r²SCAN run on CuV2S4 (I4_1/amd) finished: largest atomic magnetic moment = 1.50 μB, Js = 0.29 T, magnitude of the spin polarization at the Fermi level = 98 %, energy advantage of parallel spin alignment over the best alternative arrangement = 13 meV per magnetic atom
GGA-PBE run on CaMn2Si2 (I4/mmm) finished: largest atomic magnetic moment = 1.99 μB, Js = 0.00 T, magnitude of the spin polarization at the Fermi level = 0.0 %, energy advantage of parallel spin alignment over the best alternative arrangement = -17 meV per magnetic atom
r2SCAN+U run on K2NaMoF6 (Fm-3m) finished: largest atomic magnetic moment = 1.72 μB, energy advantage of parallel spin alignment over the best alternative arrangement = 0.0 meV per magnetic atom
r2SCAN+U run on lithium cobalt arsenate (C2) (remark: the magnetic order is undecided) finished: largest atomic magnetic moment = 2.60 μB, Js = 0.13 T, energy advantage of parallel spin alignment over the best alternative arrangement = -1 meV per magnetic atom
r²SCAN run on titanium(III) oxide (C2/m) (remark: the magnetic order is undecided) finished: largest atomic magnetic moment = 0.33 μB, Js = 0.15 T, magnitude of the spin polarization at the Fermi level = 1 %, energy advantage of parallel spin alignment over the best alternative arrangement = 2 meV per magnetic atom
r2SCAN+rVV10 run on LiFeN (Pnma) finished: largest atomic magnetic moment = 2.70 μB, Js = 0.00 T, energy advantage of parallel spin alignment over the best alternative arrangement = -422.6 meV per magnetic atom
r²SCAN run on Li3Mn2Cu2P3 (I4mm) finished: largest atomic magnetic moment = 3.70 μB, Js = 0.00 T, energy advantage of parallel spin alignment over the best alternative arrangement = -470 meV per magnetic atom
r²SCAN run on CrFeCoSi (F-43m) finished: largest atomic magnetic moment = 1.75 μB, Js = 0.81 T, magnitude of the spin polarization at the Fermi level = 100 %, energy advantage of parallel spin alignment over the best alternative arrangement = 40 meV per magnetic atom; vs expt.: CrFeCoSi (alloy, Fm-3m): saturation moment per atom 0.705 μB (saturation magnetization)
r²SCAN run on BaYMn2O5 (P4/mmm) finished: largest atomic magnetic moment = 3.54 μB, Js = 0.00 T, magnitude of the spin polarization at the Fermi level = 0.0 %, energy advantage of parallel spin alignment over the best alternative arrangement = -133 meV per magnetic atom; vs expt.: BaYMn2O5 (P4/nmm): ordered moment 2.91 μB (for Mn, powder neutron diffraction), saturation moment per atom 0.1056 μB (powder, magnetization)
GGA-PBE run on natisite-type lithium vanadyl silicate finished: largest atomic magnetic moment = 0.67 μB, Js = 0.00 T, energy advantage of parallel spin alignment over the best alternative arrangement = -2 meV per magnetic atom; vs expt.: ordered moment 0.55 μB (powder, for V, 1.5 K, polarised neutron diffraction)
r²SCAN run on Mg2Ni3GaO8 (C2/m) (remark: the magnetic order is undecided) finished: largest atomic magnetic moment = 0.87 μB, Js = 0.25 T, magnitude of the spin polarization at the Fermi level = 100 %, energy advantage of parallel spin alignment over the best alternative arrangement = 2 meV per magnetic atom
r2SCAN+U+rVV10 run on Li7Fe2O2Cl9 (Immm) finished: largest atomic magnetic moment = 3.84 μB, Js = 0.00 T, energy advantage of parallel spin alignment over the best alternative arrangement = -145 meV per magnetic atom
r2SCAN+U run on PbNi2F6 (Fm-3m) finished: largest atomic magnetic moment = 1.72 μB, Js = 0.00 T, energy advantage of parallel spin alignment over the best alternative arrangement = -81 meV per magnetic atom
r²SCAN run on Zr2In (Cmmm) finished: largest atomic magnetic moment = 0.47 μB, Js = 0.13 T, magnitude of the spin polarization at the Fermi level = 37 %, energy advantage of parallel spin alignment over the best alternative arrangement = 5 meV per magnetic atom
r2SCAN+rVV10 run on Sr2MnO2Cl2 (I4/mmm) finished: largest atomic magnetic moment = 3.95 μB, Js = 0.00 T, energy advantage of parallel spin alignment over the best alternative arrangement = -89 meV per magnetic atom
r²SCAN run on Lu2MnPt2 (P4/mbm) finished: largest atomic magnetic moment = 4.21 μB, Js = 0.00 T, magnitude of the spin polarization at the Fermi level = 0.0 %, energy advantage of parallel spin alignment over the best alternative arrangement = -101 meV per magnetic atom
r2SCAN+U run on KCoCl4 (I4_1/a) finished: largest atomic magnetic moment = 2.88 μB, Js = 0.00 T, energy advantage of parallel spin alignment over the best alternative arrangement = -2 meV per magnetic atom
r2SCAN+U run on CrMoO4 (Cmmm) finished: largest atomic magnetic moment = 2.43 μB, Js = 0.73 T, energy advantage of parallel spin alignment over the best alternative arrangement = 23 meV per magnetic atom
r²SCAN run on YbPSO7 (P1) (remark: the magnetic order is undecided) finished: largest atomic magnetic moment = 0.94 μB, Js = 0.07 T, energy advantage of parallel spin alignment over the best alternative arrangement = 0.0 meV per magnetic atom
r2SCAN+U run on BaMoO3 (C2/c) finished: largest atomic magnetic moment = 1.03 μB, Js = 0.00 T, energy advantage of parallel spin alignment over the best alternative arrangement = -135 meV per magnetic atom
r²SCAN run on Nb2Mn3Fe (C2) finished: largest atomic magnetic moment = 2.83 μB, Js = 0.00 T, magnitude of the spin polarization at the Fermi level = 0.0 %, energy advantage of parallel spin alignment over the best alternative arrangement = -40 meV per magnetic atom
r2SCAN+U run on manganosite (manganese(II) oxide) finished: largest atomic magnetic moment = 4.25 μB, Js = 0.00 T, energy advantage of parallel spin alignment over the best alternative arrangement = -71 meV per magnetic atom; vs expt.: ordered moment 4.58 μB (for Mn)
r²SCAN run on MgCo2Ni2Ga3 (P4/nmm) finished: largest atomic magnetic moment = 1.04 μB, Js = 0.00 T, magnitude of the spin polarization at the Fermi level = 0.0 %, energy advantage of parallel spin alignment over the best alternative arrangement = -44 meV per magnetic atom
r²SCAN run on Ce4NiSb4 (Immm) finished: largest atomic magnetic moment = 1.04 μB, Js = 0.17 T, magnitude of the spin polarization at the Fermi level = 80 %, energy advantage of parallel spin alignment over the best alternative arrangement = -1 meV per magnetic atom